First-principles data

Q: What does DFT (r2SCAN) give for the (10-10) surface of CsSnBi in P63mc (11.9 Å film)?
A: The surface energy is 0.41 J/m2.

Q: What does DFT (r2SCAN) give for Zn substituting for Ga in Zr5Co2Ga in I4/mcm (1 in 4)?
A: The density of states within about 0.4 eV of the Fermi level is 1.015 states/eV per atom.

Q: What does DFT (PBEsol) give for Sc2Zn2Al in P4/mbm (remark: without LO-TO splitting)?
A: The highest zone-center phonon is 272 cm-1.

Task: estimate the GAM result for a magnesium atom occupying a scandium lattice site (Mg_Sc) in Ru₄ScZr₃ in R3̄m (sublattice concentration 1/4) (remark: doubtful: it includes the strain energy of another functional's geometry).
Answer: substitution energy 1.20 eV

Task: estimate the PET-MAD-S 1.6 (machine-learned potential) result for PtSr₂Zn in Amm2.
Answer: bulk modulus 42 GPa

Q: What does DFT (PBEsol) give for a neutral magnesium-on-lithium antisite (Mg_Li) (site 1 of 2) in Li₂MgO₄Ru in P2/m (supercell size: 32 atoms, reference: pure elements)?
A: The formation energy is -1.07 eV.

Task: estimate the DFT (PBEsol) result for the (001) surface plane of Al₅MoRu₆ in Immm (19.0 Å thin film).
Answer: surface energy 2.48 J/m2

Task: estimate the DFT (PBEsol) result for Bi₄PSc₅ in Immm.
Answer: volume 24.5 Å³/atom

Q: What does r2SCAN+rVV10 give for the (112̄0) surface plane of GeIKO₆ in P312 (5.0 Å thin film)?
A: The electron affinity is 4.47 eV.

Q: What does PET-OMat-S (machine-learned potential) give for Ag₃CuSe₈Zn₂Zr₂ in C2?
A: The formation energy is -0.63 eV/atom.

Q: What does hybrid DFT (HSE06) give for the (101̄1) surface plane of Ca₃Sn in P6₃/m (12.4 Å thin film)?
A: The work function is 3.25 eV.

Q: What does DFT (PBEsol) give for a (110) film of LaPtAs (about 7 Å thick (on the ordered crystal's own axes), with Y for the outermost La) (remark: doubtful)?
A: The work function is 3.97 eV.

Q: What does hybrid DFT (HSE06) give for the (010) surface plane of Ag₂GeS₄Sr in Pmn2₁ (13.0 Å thin film)?
A: The theoretical band gap is 2.78 eV.
As measured, bulk Ag2GeS4Sr (tetragonal Ag2BaGeS4 type, I-42m) has a band gap of 1.73 eV (powder, diffuse reflectance).

Task: estimate the hybrid DFT (HSE06) result for the (112̄0) surface plane of Co₂P₂Zr in P3̄m1 (3.6 Å thin film).
Answer: work function 4.36 eV

Task: estimate the PET-MAD-S 1.6 (machine-learned potential) result for a neutral W vacancy (site 1 of 4) in V5W11 in P4/mmm (32-atom cell, W-rich).
Answer: formation energy 4.31 eV

Q: What does DFT (r2SCAN) give for As₃GaIn₄P₂ in P1?
A: The theoretical widest gap near the Fermi level is 0.427 eV and the theoretical gap between filled and empty levels is 0.427 eV.